LiIn₅S₈ in F4̄3m by DD-r²SCANH with spin-orbit coupling => excess of the least direct gap over the band gap by DD-r2SCANH 0.03 eV
ordered MoAs₁.₅P₀.₅ in Cm by r²SCAN => shear modulus 104 GPa, Young's modulus 257 GPa
fcc copper by r²SCAN+rVV10 => magnetic moment 0.00 μB/atom
Ba₃Al₃N₅ in P1̄ by HSE06 => calculated least direct gap 2.95 eV
Zr₁₅GeO₃₂ in P1 by PBEsol => formation energy -3.37 eV/atom
AgHg2BS4 in I-42m, (102) surface by r²SCAN => surface energy 0.26 J/m2
La3Cu4Si4 in Immm, (114) surface by r²SCAN => work function 3.49 eV
wurtzite-derived Zn₂PN₃ by r²SCAN => electronic permittivity by r2SCAN 5.02
Zr₄Ir₂N in Fd3̄m, (111)-oriented surface by r²SCAN => adsorption energy of whole H2O in r2SCAN -0.96 eV
Mg2Ga2O5 in Pbcm by HSE06 => calculated least direct gap 4.30 eV
NaSr₂Ta₃O₉ in P3̄m1 by r²SCAN+rVV10 => calculated band gap 0.00 eV
ZrP₂O₆F₂ in P3̄m1 by r²SCAN+D4 => density 3.16 g/cm³
ordered Hf₀.₂Ti₀.₈Te₂ in C2/m by r²SCAN+rVV10 => density 6.51 g/cm³, energy above competing phases 6 meV/atom, cohesive energy 4.28 eV/atom, states at Fermi level 0.39 per eV per atom
Pd16N in Im-3m, no spin by r²SCAN => formation energy 0.08 eV/atom
NaNiAsO₄ in R3̄ by r²SCAN => shear modulus 38 GPa, Young's modulus 97 GPa
europium in Cmme by r²SCAN => shear modulus 10 GPa, Young's modulus 25 GPa [experimental value: Eu (Im-3m): shear modulus 7.9 GPa; Eu (bcc, Im-3m): Young's modulus 18.2 GPa (298 K)]
Rb₈Li₈Mg₇VO₁₆ in P1 by r²SCAN => volume 14.4 Å³/atom
Ni₃In₂Se₂ shandite by PBEsol => formation energy -0.35 eV/atom
rhombohedral bismuth ferrite in R3c by r²SCAN => formation energy -1.48 eV/atom
FeCoSi₂ in P2₁ by r²SCAN => density 6.63 g/cm³, energy above competing phases -12 meV/atom, cohesive energy 5.08 eV/atom, states at Fermi level 0.14 per eV per atom
Ba3(BO3)As in P63/mmc, (11-24) surface by r²SCAN => surface energy 0.69 J/m2
Mn2TaSe6 in C2/m by r²SCAN+rVV10 => shear modulus 22 GPa, Young's modulus 55 GPa
Zr₂Ga₂AlC₄ in P6₃/mmc by r²SCAN => magnetic moment 0.00 μB/atom
Cu₂HgGeTeSe₃ in Cm, (010)-oriented surface by r²SCAN (remark: on (010), next to Cu, Hg and Se) => energy of H2's fragments side by side in r2SCAN 0.22 eV
thallium monosulfide in R3̄m, (0001)-oriented surface by r²SCAN => surface energy 0.21 J/m2
TiAuAl₂ in P4/mmm by r²SCAN => surface energy of the lowest termination of the easiest face 1.24 J/m², work function of the lowest termination of the easiest face 4.96 eV
InGa₂As₃ in Cc, Mn_{Ga} center by r²SCAN+rVV10, against HSE06's band edges => defect's acceptor level, above the valence-band top 0.20 eV, defect's deepest level, from the nearer band edge 0.20 eV
SrNi₄Zn₈ in I4/mmm, (110)-oriented surface, no spin by r²SCAN => surface energy 1.18 J/m2
Sm₃AgN in Imma, neutral Vac_{N} center, N-rich by r²SCAN => formation energy 3.84 eV
CuSi₁₅N₃₂ in R3̄ by HSE06 => calculated band gap 0.64 eV
ε-dititanium nitride in P4₂/mnm by the RPA on formation and cohesion (on r²SCAN's orbitals) (remark: from hcp Ti) => formation energy by the RPA -1.31 eV per atom [experimental value: formation enthalpy -397.4 kJ/mol, or -1.373 eV/atom (handbook value quoted as experimental)]
GdScO2 in R-3m by r²SCAN => volume 17.4 Å³/atom